{"formula": "Sr4SbTe2Cl", "sg": "I4/mmm", "xc": "PBEsol", "mean atomic volume [Å³/atom]": 35}
{"formula": "Rb2CaThO4 (rubidium calcium thorium oxide)", "sg": "P2/m", "xc": "r2SCAN", "mean atomic volume [Å³/atom]": 18}
{"formula": "W-Pt-Cu compound WPt3Cu2", "sg": "P4/mmm", "xc": "rVV10", "mean atomic volume [Å³/atom]": 15}
{"formula": "Au2Si (gold silicide)", "sg": "Cmc21", "xc": "PET-MAD-S 1.6 (machine-learned potential)", "mean atomic volume [Å³/atom]": 18}
{"formula": "Ta2ZnC", "sg": "R-3m", "xc": "PET-MAD-S 1.6 (machine-learned potential)", "mean atomic volume [Å³/atom]": 14}
{"formula": "Hf4InGaN2 (hafnium indium gallium nitride)", "sg": "P-6m2", "xc": "HSE06", "mean atomic volume [Å³/atom]": 16}
{"formula": "La6P4TeSe", "sg": "C2/m", "xc": "PET-OMat-S (machine-learned potential)", "mean atomic volume [Å³/atom]": 29}
{"formula": "Sb2Se2Te", "sg": "R3m", "case": "uniaxial strain ε = -2.4% along [1-100]", "observed": "unstrained Sb2Se2Te (R3m): volume 28.79 Å³/atom (diffraction)", "xc": "HSE06+D3(BJ)", "mean atomic volume [Å³/atom]": 27}
{"formula": "Hf4AlPC2", "sg": "P-6m2", "xc": "TM", "mean atomic volume [Å³/atom]": 16}
{"formula": "Sr-Ag-In compound SrAgIn", "sg": "Imm2", "xc": "r2SCAN", "mean atomic volume [Å³/atom]": 28}
{"formula": "Sn3HfO8 (tin hafnium oxide)", "sg": "Cmmm", "xc": "HISS+SOC", "mean atomic volume [Å³/atom]": 12}
{"formula": "YInSc2Al2N6", "sg": "Cm", "xc": "MACE-MPA-0 (machine-learned potential)", "mean atomic volume [Å³/atom]": 11}
{"formula": "Ta2HfC3 (tantalum hafnium carbide)", "sg": "Immm", "xc": "rev-vdW-DF2", "mean atomic volume [Å³/atom]": 11}
{"formula": "CdZn3Se3Te", "sg": "P3m1", "xc": "PBEsol", "mean atomic volume [Å³/atom]": 25}
{"formula": "Rh2Sn3Pb", "sg": "Fmm2", "xc": "BEEF-vdW", "mean atomic volume [Å³/atom]": 21}
{"formula": "BaSrCa2O2Te2", "sg": "P3m1", "case": "+1.2% equibiaxial strain in (0001)", "xc": "PBEsol", "mean atomic volume [Å³/atom]": 29}
{"formula": "Sn3NO4F3", "sg": "R3", "case": "P = 10 GPa", "xc": "vdW-DF3-opt2", "mean atomic volume [Å³/atom]": 13}
{"formula": "La3Y3Zn3AlIn2", "sg": "Imm2", "xc": "HSE06", "mean atomic volume [Å³/atom]": 27}
{"formula": "Cs2RuClBr5", "sg": "I4mm", "xc": "OFR2", "mean atomic volume [Å³/atom]": 32}
{"formula": "SrNi2As2 (strontium nickel arsenide)", "sg": "I4/mmm", "case": "+1.5% equibiaxial strain in (100)", "xc": "r2SCAN", "mean atomic volume [Å³/atom]": 19}
{"formula": "alpha-quartz GeO2", "sg": "P3121", "case": "uniaxial strain ε = +0.8% along [1-100]", "observed": "unstrained GeO2 (P3221): volume 13.53 Å³/atom (diffraction)", "xc": "rigid-ion Morse (force field)", "mean atomic volume [Å³/atom]": 17}
{"formula": "Zr2Te (zirconium telluride)", "sg": "P63/mmc", "xc": "optPBE-vdW", "mean atomic volume [Å³/atom]": 25}
{"formula": "Lu2Ti2O7 (lutetium titanium oxide)", "sg": "C2/m", "case": "uniaxial strain ε = -3% along [001]", "xc": "HSE06", "mean atomic volume [Å³/atom]": 14}
{"formula": "Ba2Ti3MnAs4O2", "sg": "Fmmm", "xc": "r2SCAN", "remark": "doubtful", "mean atomic volume [Å³/atom]": 20}